VRuS₄ in P2₁/c, at 5 GPa by LDA -> total magnetic moment per atom 0.5 μB per atom
Cd3SnTe4 in Pm-3m by PBEsol -> formation energy per atom -0.3 eV atom⁻¹
TlCl in Cmcm by rev-vdW-DF2 -> compression modulus 20 GPa; vs experiment: TlCl (cubic, Pm-3m): bulk modulus 23.6 GPa (single crystal, 293 K, from single-crystal elastic constants)
MoVP₂F₂ in P6̄m2 by LDA (remark: doubtful) -> formation energy per atom -0.8 eV atom⁻¹
PbZn₄Se₅ in I4/mmm, at 3 GPa by vdW-DF2 -> cell volume per atom 23 Å³ per atom
Ga₂AlAs₃ in Imm2, -2% biaxial strain in the (001) plane by SevenNet-l3i5 (machine-learned potential) -> cell volume per atom 23 Å³ per atom
ZnLa2P2Te in P-6m2, +1.5% biaxial strain in the (0001) plane by PBE0@PBE -> theoretical electronic band gap 2.7 eV
Zn2SiO4 in I-42d by PBE -> a 7.123 Å, c 6.518 Å, density 4.476 g/cc, average nearest-neighbor distance ⟨dNN⟩ 1.751 Å; vs experiment: a = 7.007, c = 6.464 Å (diffraction structure refinement); Zn2SiO4 (willemite, R-3): density 4 g/cm³